We ran GW (G₀W₀@PBE) on ordered BaZr0.5Ti0.5O3 in Fm-3m (+3% uniaxial strain along [001], other dimensions held) and found that its calculated band gap is 3.70 eV. Experiment gives unstrained BaZr0.5Ti0.5O3 (alloy, Pm-3m) a band gap of 3.3 eV (diffuse reflectance).

We ran PBEsol on RuW in P4/mmm and found that its density is 16.27 g/cm³, its mean distance to the nearest neighbour is 2.730 Å, its lattice constant a is 2.761 Å, its lattice constant c is 3.816 Å and its mean distance from the W site to its 14 nearest neighbours is 2.894 Å.

When ordered RuGe0.25Si0.75 in R3 (+1.5% uniaxial strain along [0001]) is calculated with r2SCAN, the volume is 13.5 Å³ per atom.

When ordered TiSi0.5Ge0.5 in P2/m (-3.6% uniaxial strain along [100]) is calculated with PET-OMat-S (machine-learned potential), the volume is 15.1 Å³ per atom.

We ran MACE-MPA-0 (machine-learned potential) on TaSi2CGe2 in P3m1 (-4.5% biaxial strain in the (0001) plane) and found that its volume is 16.8 Å³ per atom.

We ran GW (G₀W₀@PBE) on cubic strontium titanium oxide in Pm-3m (at 16 GPa) and found that its calculated smallest direct gap is 3.772 eV. Experimentally, SrTiO3 (cubic perovskite, Pm-3m) at ambient pressure has a smallest direct gap of 3.75 eV.

When ordered Ba2MgInSi1.5Ge0.5 in Fmm2 (+1% uniaxial strain along [001]) is calculated with PBEsol, the longest distance from Ba to its first shell of neighbours is 3.650 Å and the mean transverse strain is -0.231 %.

When NiRuSi2 in P2_1 (-1% uniaxial strain along [010]) is calculated with r2SCAN, the longest distance from Ni to its first shell of neighbours is 2.891 Å and the mean transverse strain is 0.352 %.

We ran PBEsol on a 2D sheet of molybdenum(IV) sulfide (MoS2) and found that its calculated band gap is 1.81 eV.

When VLi2O3 in Cc is calculated with r2SCAN, the net magnetic moment is 0.17 μB per atom.

When AlSc2P3 in P-6m2 (at 7.5 GPa) is calculated with PET-OMAD-S (machine-learned potential), the volume is 16.6 Å³ per atom.

When ordered Ge0.625Si0.375 in Cm (-4.5% biaxial strain in the (001) plane) is calculated with Tersoff (force field), the volume is 20.3 Å³ per atom.

We ran LDA on silver aluminium oxide (AgAlO2) in P3m1 (remark: without LO-TO splitting) and found that its highest zone-center phonon frequency is 910 cm⁻¹. Experiment gives AgAlO2 (3-layer polytype, R-3m) a highest zone-centre phonon of 711 cm⁻¹ (powder, Raman).

We ran GW (G₀W₀@LDA) on PbCsClBr2 in P4/mmm (at 2 GPa) and found that its calculated smallest direct gap is 2.529 eV. In experiments on PbCsClBr2 (alloy, Pnma) at ambient pressure, the band gap is 2.59 eV.

We ran LDA on cadmium dichloride (CdCl2) in R-3m (+3% shear strain between [0001] and [1-100]) (remark: without LO-TO splitting) and found that its highest zone-center phonon frequency is 240 cm⁻¹.

When Be in P63/mmc (+1.6% biaxial strain in the (0001) plane) is calculated with PBEsol, the lattice constant a is 2.293 Å, the lattice constant c is 3.560 Å, the density is 1.846 g/cm³, the mean distance to the nearest neighbour is 2.218 Å, the shortest distance from Be to its first shell of neighbours is 2.218 Å and the longest distance from Be to its first shell of neighbours is 2.293 Å. In the lab, unstrained Be (A3 (hexagonal close-packed), P63/mmc) shows a = 2.286, c = 3.585 Å (298 K). In the lab, unstrained Be (α, P63/mmc) shows a density of 1.85 g/cm³.

We ran r2SCAN on B2NP in P3m1 and found that its mean electron effective mass is 0.41 electron masses.

When Tl2HI in P4/mmm (at 1 GPa) is calculated with PBE, the density of states within about 0.2 eV of the Fermi level is 0.078 states/eV per atom.

When A-type gadolinium(III) oxide (+1.6% uniaxial strain along [0001]) is calculated with PBE, the mean transverse strain is -0.392 %.

We ran RPBE on rock-salt germanium(II) sulfide in Fm-3m (remark: doubtful: the gap is so narrow that the bands may be crossed or inverted) and found that its calculated smallest direct gap is 0.084 eV. Experimentally, GeS (Pnma) has a smallest direct gap of 1.6 eV (single crystal, room-temperature absorption).

When Al2YLaO6 in P4/mmm is calculated with LDA, the calculated band gap is 3.12 eV.

When a sheet of Hg2MoO4 is calculated with r2SCAN, the electron affinity is 4.62 eV.

We ran r2SCAN on NbFePb2O6 in P4/mmm (+1.6% biaxial strain in the (001) plane) and found that its density of states within about 0.2 eV of the Fermi level is 0.088 states/eV per atom, its spin polarisation near the Fermi level is -55.37 %, its largest spin moment on one atom is 4.129 μB, its energy relative to the unstrained cell is 5.785 meV/atom and its mean in-plane stress, positive in tension is 4.666 GPa. When unstrained PbFe0.5Nb0.5O3 (alloy, rhombohedral perovskite, R3) is measured, the ordered moment is 2.55 μB (polycrystal, for Fe, 4.2 K, neutron diffraction).

We ran PBE on Al4P2AsSb in Cm (+1.5% uniaxial strain along [010]) and found that its mean electron effective mass is 0.35 electron masses.

When Sn2GeC in P-4m2 (at 6 GPa) is calculated with LDA, the density of states within about 0.2 eV of the Fermi level is 0.112 states/eV per atom.

We ran PET-OMat-S (machine-learned potential) on ordered Sb0.5P1.5Ga0.5Al0.5 in P3m1 and found that its elastic constant C11 is 97.49 GPa, its elastic constant C12 is 42.03 GPa, its elastic constant C13 is 24.73 GPa, its elastic constant C33 is 88.13 GPa and its elastic constant C44 is -15.78 GPa.

We ran PBE on RuTiHfN3 in P3m1 and found that its calculated band gap is 0.00 eV.

When PbGe5Si10 in P1 is calculated with PET-MAD-S 1.6 (machine-learned potential) (remark: without LO-TO splitting), the highest zone-center phonon frequency is 492 cm⁻¹.

We ran MACE-MPA-0 (machine-learned potential) on CrTiC2 in P4/mmm (remark: not the ground state) and found that its volume is 9.2 Å³ per atom.

When barium titanium oxide (BaTiO3) in I4/m (+1% biaxial strain in the (001) plane) is calculated with PET-OMat-S (machine-learned potential), the energy relative to the unstrained cell is 0.914 meV/atom and the mean in-plane stress, positive in tension is 0.875 GPa.

When rock-salt titanium(IV) carbide is calculated with PBEsol (remark: doubtful), the shear modulus (Hill average) is 188.3 GPa, the Young's modulus (Hill average) is 457.2 GPa, the Poisson's ratio (Hill average) is 0.214, the longitudinal speed of sound in a polycrystal is 10.15 km/s, the transverse speed of sound in a polycrystal is 6.124 km/s and the elastic Debye temperature is 938.7 K. In experiments on TiC (Fm-3m), the shear modulus is 186 GPa (single crystal, 298 K), the Young's modulus is 470 GPa (fcc), the Poisson's ratio is 0.19, the longitudinal speed of sound is 10.12 km/s (ceramic, ultrasonic pulse-echo), the transverse speed of sound is 6.1 km/s (ceramic, 96% dense, pulse-echo ultrasonic) and the Debye temperature is 841 K.

We ran MEAM (force field) on 33R-carborundum in R3m (+1.5% uniaxial strain along [11-20]) and found that its volume is 10.4 Å³ per atom. In the lab, unstrained SiC (P3m1) shows a volume of 10.34 Å³/atom (diffraction).